Simulation summary

When GaSc2N3 (P3m1) is calculated with DFT (PBE) (remark: without LO-TO splitting), the ω_max(Γ) is 651 cm⁻¹. When TiTaCu6 (Pmm2) is calculated with r2SCAN meta-GGA, the V/N is 12.9 Å³ per atom. When Hf3SnO8 (Pmm2) is calculated with WC (remark: doubtful: it includes the strain energy of another functional's geometry), the formation enthalpy is -3.13 eV per atom. When RhZr (Pm-3m) is calculated with revPBE, the V/N is 18.1 Å³ per atom. In experiments on it, the volume is 17.89 Å³/atom (diffraction). We ran r2SCAN meta-GGA on TaIr2WO8 (Cmm2) and found that its electronic density of states near the Fermi level (within about 0.4 eV) is 0.240 states/eV per atom. We ran DFT (PBEsol) on Sn3Si5 (Cmm2) and found that its V/N is 24.9 Å³ per atom. We ran DFT (PBE) on hexagonal La2O3 (P-3m1) (-4.5% biaxial strain in the (11-20) plane) and found that its total energy per atom referenced to zero strain is 32.92 meV/atom and its ⟨σ∥⟩ (tension positive) is -7.192 GPa. When Al2PAs (P3m1) (biaxial ε∥ = +2%, (0001) plane) is calculated with r2SCAN meta-GGA, the lowest zone-center optical phonon frequency (negative if imaginary) is 53.42 cm⁻¹, the average electronic part of the relative permittivity is 7.858 and the directionally averaged long-wavelength refractive index is 2.803. We ran DFT (PBEsol) on alpha-quartz silica and found that its electron band mass is 0.50 m_e. When SiO2 (amorphous) is measured, the electron mass is 0.5 m_e (film, tunnelling effective mass, thermally grown thin oxide, Fowler-Nordheim tunnelling). When chalcopyrite CuGaSe2 (I-42d) (+1% uniaxial strain along [001], other dimensions held) is calculated with PBEsol+D3(BJ), the total energy per atom referenced to zero strain is 0.663 meV/atom and the uniaxial stress σ (positive in tension) is 0.964 GPa. When Eu2Mn2Zn3Sb (Cmcm) is calculated with PBE+U, the unit-cell edge length a is 4.573 Å, the length of lattice vector b is 16.61 Å and the c is 9.375 Å. When Hg2SeTe (P3m1) (+1% [11-20] uniaxial strain) is calculated with SevenNet-0 (machine-learned potential), the total energy per atom referenced to zero strain is 0.172 meV/atom and the uniaxial stress σ (positive in tension) is 0.164 GPa. We ran DFT-LDA on rock-salt vanadium monohydride (Fm-3m) and found that its electronic density of states near the Fermi level (within about 0.2 eV) is 0.778 states/eV per atom and its average electron speed at the Fermi level is 3.170 10⁵ m/s. When PbBr2 (Cmce) (+0.5% biaxial strain in the (001) plane) is calculated with rev-vdW-DF2, the distance from bromine to the furthest atom in its first coordination sphere is 3.062 Å. We ran PBE+U on NaCoW2O8 (P2/c) and found that its unit-cell edge length a is 10.00 Å, its length of lattice vector b is 5.761 Å, its c is 5.092 Å and its conventional unit-cell parameter β is 90.90 deg. We ran DFT (PBEsol) on wurtzite CdSe (P63mc) and found that its D_calc is 5.624 g/cm³, its avg. NN distance rNN is 2.636 Å, its unit-cell edge length a is 4.309 Å, its c is 7.030 Å and its average nearest-neighbor distance at the 4-coordinate Cd site is 2.638 Å. In experiments on it, the density is 5.653 g/cm³ and a = 4.298, c = 7.016 Å (wurtzite). When Ga3AlN2P2 (Cmm2) (+1.2% biaxial strain in the (001) plane) is calculated with DFT (PBE), the total energy per atom referenced to zero strain is 2.332 meV/atom and the ⟨σ∥⟩ (tension positive) is 1.967 GPa. We ran GFN1-xTB (tight binding) on Ti3SiO8 (C2/m) (biaxial ε∥ = +1.6%, (001) plane) and found that its V/N is 9.1 Å³ per atom. When TaCrN2 (Imm2) is calculated with DFT (PBE), the magnetic moment is 0.21 μB/atom. When Hf2GeSiO8 (Cmmm) is calculated with DFT (PBEsol), the unit-cell edge length a is 6.414 Å, the length of lattice vector b is 6.555 Å, the c is 5.994 Å, the D_calc is 7.719 g/cm³ and the avg. NN distance rNN is 1.871 Å. When Sr6GaN5 (P63/mcm) is calculated with r2SCAN+D3(BJ), the electron band mass is 0.33 m_e. When magnesium fluoride (P6_3/mmc) is calculated with PBEsol+D3(BJ), the V/N is 12.8 Å³ per atom. Experiment gives MgF2 (P42/mnm) a volume of 10.88 Å³/atom (diffraction). We ran DFT-LDA on NiAs-type CrTe (P63/mmc) (-2% biaxial strain in the (0001) plane) and found that its electronic density of states near the Fermi level (within about 0.2 eV) is 0.710 states/eV per atom, its average electron speed at the Fermi level is 3.689 10⁵ m/s, its DOS spin polarization near EF is 38.24 % and its largest local spin magnetic moment μ_spin is 3.572 μ_B. In the lab, unstrained CrTe (NiAs type, P63/mmc) shows an ordered moment of 2.45 μB (for Cr). When terbium phosphide (I4/mmm) is calculated with DFT (PBE), the V/N is 23.1 Å³ per atom. When TbP (Fm-3m) is measured, the volume is 23.00 Å³/atom (diffraction). When InGa3Te4 (P3m1) is calculated with PBE+D3, the V/N is 32.4 Å³ per atom. When Y2SnSiO7 (Cm) is calculated with MACE-MPA-0 (machine-learned potential), the formation enthalpy is -2.97 eV per atom. We ran PBE+D3(BJ) on Sr3Fe2O5I2 (I4/mmm) and found that its formation enthalpy is -2.07 eV per atom. We ran r2SCAN meta-GGA on forsterite (magnesium orthosilicate) (-0.8% [100] uniaxial strain) and found that its calculated band gap is 5.68 eV. As measured, unstrained Mg2SiO4 (forsterite, Pnma) has a band gap of 7.8 eV. We ran DFT-LDA on epsilon-indium monoselenide and found that its calculated minimum vertical band gap is 0.167 eV. Experimentally, it has a band gap of 1.31 eV (4 K, near-band-edge photoluminescence peak). When SnSi7 (P-43m) (biaxial ε∥ = +1%, (001) plane) is calculated with optB88-vdW, the calculated minimum vertical band gap is 0.383 eV. When TiInO3 (R3c) is calculated with DFT-LDA, the lowest zone-center optical phonon frequency (negative if imaginary) is 35.78 cm⁻¹. When Ti3VO8 (Cmmm) (starting from Cmmm polymorph 1) is calculated with DFT-LDA, the largest local spin magnetic moment μ_spin is 0.780 μ_B.